MnVO₄ (space group #74), start: r²SCAN
functional: G₀W₀@r²SCAN
fundamental gap from single-shot GW on top of r²SCAN: 2.04 eV
smallest direct QP gap between same-spin bands from single-shot GW on r2SCAN: 2.13 eV
exchange splitting of the conduction band minimum from G0W0 on top of r2SCAN: 0.00 eV
valence band edge spin splitting (G0W0 on r2SCAN): 0.00 eV

CuInSiTe₄ (space group #82)
functional: derived from the RPA on the volume (on r²SCAN's orbitals)
ρ_RPA: 5.49 g/cm^3

Y₃GaO (space group #63)
functional: DFT (r2SCAN)
volume: 21.1 Å³/atom

Tm₅Co₂Ag (space group #140)
functional: revTPSS
remark: 4f moments left out
magnetic moment: 0.00 μB/atom

CePt3Si (space group P4mm)
functional: DFT (r2SCAN)
enthalpy of formation: -1.15 eV/atom

Ba3AlS4Cl (space group Pnma)
functional: DFT (r2SCAN)
ρ: 3.99 g/cm^3
energy above the lowest-energy combination of other phases: -38 meV/atom
atomization energy per atom: 4.84 eV/atom

orthorhombic Ca₂Si
functional: DFT (r2SCAN)
shear modulus μ: 24 GPa
tensile modulus: 60 GPa

ZrTi₂O₆ (space group #1)
functional: r²SCAN+U
volume: 10.9 Å³/atom

ScWN3 (space group R3c)
functional: DFT (r2SCAN)
volume: 11.6 Å³/atom

rock-salt YTe (space group Fm-3m)
functional: DFT (r2SCAN)
volume: 29.3 Å³/atom
measured: volume = 28.57 Å³/atom (diffraction)

C4N4S3 (space group P21/m), (010) surface
functional: r²SCAN+rVV10
specific surface energy: 0.16 J/m2

Ba₃Sc₂S₆ (space group #139)
functional: diffusion Monte Carlo on cohesion (with LDA's fixed nodes)
cohesive energy E_coh from diffusion quantum Monte Carlo: 5.15 eV/atom

Rb2Se2 (space group P-62m)
functional: DFT (r2SCAN)
shear modulus μ: 7 GPa
tensile modulus: 19 GPa

Ti₄MoCo(010) (space group #65)
functional: DFT (r2SCAN)
work function Φ: 3.61 eV

Ag₂PbGeS₄ (space group #40)
functional: the RPA on the volume (on r²SCAN's orbitals)
V0 (RPA): 22.13 Å³/atom

AgMg₂InTe₄ (space group #121)
functional: r²SCAN+rVV10
shear modulus μ: 13 GPa
tensile modulus: 35 GPa

LiCo₂Ni₈ (space group #12)
functional: PBEsol+DMFT at 600 K with a fixed double counting, paramagnetic
computed paramagnetic-phase band gap from dynamical mean-field theory: 0.0 eV
DMFT mass enhancement: 2.29
Sommerfeld parameter γ per f.u. in dynamical mean-field theory (DMFT): 191.1 mJ/(mol K²)
largest single-axis instantaneous local moment from dynamical mean-field theory: 1.70 μB
largest dynamically screened local magnetic moment along a single axis in the paramagnetic phase (DMFT): 1.12 μB

Pd₃Se (space group #63)
functional: DFT (r2SCAN)
computed VBM–CBM gap: 0.00 eV

BaThSb₂ (space group #166)
functional: DFT (r2SCAN)
computed VBM–CBM gap: 0.33 eV

La2Zr2O7 (space group Fd-3m)
functional: DFT (r2SCAN)
enthalpy of formation: -3.81 eV/atom
measured: formation enthalpy = -4102 kJ/mol (powder, 298 K, high-temperature oxide melt drop solution calorimetry)

BaLaF₅ (space group #11)
functional: G0W0 with spin-orbit coupling
computed VBM–CBM gap: 11.44 eV

K₂AlH₄F (space group #123)
functional: hybrid DFT (HSE06)
computed Eg (direct): 3.73 eV

Ti₂Zn₂In (space group #65)
functional: DFT (r2SCAN)
computed VBM–CBM gap: 0.00 eV

Zn₄TeSe₃ (space group #160)
functional: hybrid DFT (HSE06)
computed Eg (direct): 1.48 eV

LiAuSe2 (space group C2/m), (100) surface
functional: r²SCAN+rVV10
specific surface energy: 0.34 J/m2

Cu₂TeS (space group #115)
functional: DFT (r2SCAN)
computed VBM–CBM gap: 0.00 eV

SrAuO₂ (space group #12)
functional: hybrid DFT (HSE06)
computed VBM–CBM gap: 2.88 eV

Sr2Pd3 (space group Cmce)
functional: DFT (r2SCAN)
enthalpy of formation: -0.65 eV/atom

MgB₂C₂ (space group #64)
functional: DFT (r2SCAN)
volume: 9.5 Å³/atom

pyrochlore La2Hf2O7 (space group Fd-3m)
functional: hybrid DFT (HSE06)
magnetic moment: 0.00 μB/atom

YAlSi (space group #63)
functional: DFT (r2SCAN)
magnetic moment: 0.00 μB/atom

Te₂Br₂Cl₂ (space group #1)
functional: r²SCAN+rVV10
volume: 31.3 Å³/atom